Calculated properties

tetragonal Nb2VCN2 (I4mm) | DFT-r2SCAN | unit-cell edge length a: 3.118 Å | c lattice constant: 12.97 Å | mass density: 7.290 g/cm³ | avg. NN distance rNN: 2.114 Å
orthorhombic AgCuCd (Imma) | DFT-PBEsol | unit-cell edge length a: 4.961 Å | b: 5.522 Å | c lattice constant: 7.194 Å | mass density: 9.566 g/cm³ | avg. NN distance rNN: 2.664 Å | shortest Ag–neighbor distance in the first coordination shell: 2.584 Å
CsLuMn2O6 (P-6m2), at 3 GPa | DFT-PBE | unit-cell edge length a: 5.512 Å | c lattice constant: 4.821 Å | mass density: 6.725 g/cm³ | avg. NN distance rNN: 2.077 Å | shortest O–neighbor distance in the first coordination shell: 1.900 Å | d_max from O to its first coordination shell: 1.917 Å
trigonal ordered In0.5Ga0.5As0.5Sb0.5 (P3m1), +1% biaxial strain in the (0001) plane | DFT-PBE | unit-cell edge length a: 4.415 Å | c lattice constant: 7.231 Å | mass density: 5.187 g/cm³ | avg. NN distance rNN: 2.668 Å | shortest Sb–neighbor distance in the first coordination shell: 2.701 Å | d_max from Sb to its first coordination shell: 2.792 Å
InGaAl2Sb4 (Cm), -1% uniaxial strain along [001] | DFT-PBEsol | unit-cell edge length a: 14.61 Å | b: 4.421 Å | c lattice constant: 7.558 Å | mass density: 5.013 g/cm³ | avg. NN distance rNN: 2.663 Å | shortest In–neighbor distance in the first coordination shell: 2.776 Å
Cs2RbVF7 (P4/mbm) | PBE+U | unit-cell edge length a: 8.563 Å | c lattice constant: 6.280 Å
monoclinic ordered Sn0.25Ge0.75Te0.25Se0.75 (Pm) | rVV10 | unit-cell edge length a: 4.572 Å | b: 4.100 Å | c lattice constant: 11.66 Å | mass density: 5.326 g/cm³ | avg. NN distance rNN: 2.667 Å | cell angle beta (conventional cell): 90.84 degrees
monoclinic SnGeSi (Cm), +1.6% biaxial strain in the (001) plane | DFT-PBE | unit-cell edge length a: 14.15 Å | b: 4.274 Å | c lattice constant: 5.913 Å | mass density: 4.514 g/cm³ | avg. NN distance rNN: 2.498 Å | shortest Si–neighbor distance in the first coordination shell: 2.384 Å
L12 Au3Ni, at 6 GPa | DFT-PBEsol | unit-cell edge length a: 3.931 Å | mass density: 17.76 g/cm³ | avg. NN distance rNN: 2.780 Å | shortest Au–neighbor distance in the first coordination shell: 2.780 Å | d_max from Au to its first coordination shell: 2.780 Å | relative change in volume ΔV/V0: -2.977 %
monoclinic Bi4NiGa7O18 (P2) | PBE+U | unit-cell edge length a: 7.965 Å | b: 5.976 Å | c lattice constant: 8.507 Å | cell angle beta (conventional cell): 90.70 degrees
ZnS (P63mc), started as P63mc (form 1) | DFT-r2SCAN | unit-cell edge length a: 3.811 Å | c lattice constant: 49.80 Å | mass density: 4.134 g/cm³ | avg. NN distance rNN: 2.333 Å | shortest interatomic distance involving Zn: 2.333 Å; vs experiment: a = 3.82, c = 50.08 Å (16-layer polytype, diffraction); ZnS (hexagonal, P63mc): density 4.087 g/cm³ (298 K)
hexagonal ordered GaSe0.5S0.5 (P-6m2), +1% uniaxial strain along [1-100] | PBE+D3(BJ) | unit-cell edge length a: 3.718 Å | c lattice constant: 15.67 Å | mass density: 4.461 g/cm³ | avg. NN distance rNN: 2.418 Å | shortest S–neighbor distance in the first coordination shell: 2.381 Å | d_max from S to its first coordination shell: 2.389 Å
tetragonal LaLuAl2O6 (I-42m) | DFT-PBE | unit-cell edge length a: 5.293 Å | c lattice constant: 7.563 Å | mass density: 7.271 g/cm³ | avg. NN distance rNN: 2.002 Å
antifluorite sodium oxide | DFT-PBEsol | unit-cell edge length a: 5.529 Å | mass density: 2.436 g/cm³ | avg. NN distance rNN: 2.394 Å | shortest Na–neighbor distance in the first coordination shell: 2.394 Å | d_max from Na to its first coordination shell: 2.394 Å; vs experiment: a = 5.561 Å (antifluorite), density 2.36 g/cm³
cubic CuAl3 (Pm-3m) | DFT-PBEsol | unit-cell edge length a: 3.898 Å | mass density: 4.050 g/cm³ | avg. NN distance rNN: 2.757 Å
rhombohedral Ta3Ti2V2C7 (R-3m) | DFT-PBEsol | unit-cell edge length a: 3.058 Å | c lattice constant: 52.07 Å | mass density: 9.738 g/cm³ | avg. NN distance rNN: 2.146 Å | shortest C–neighbor distance in the first coordination shell: 2.103 Å | d_max from C to its first coordination shell: 2.195 Å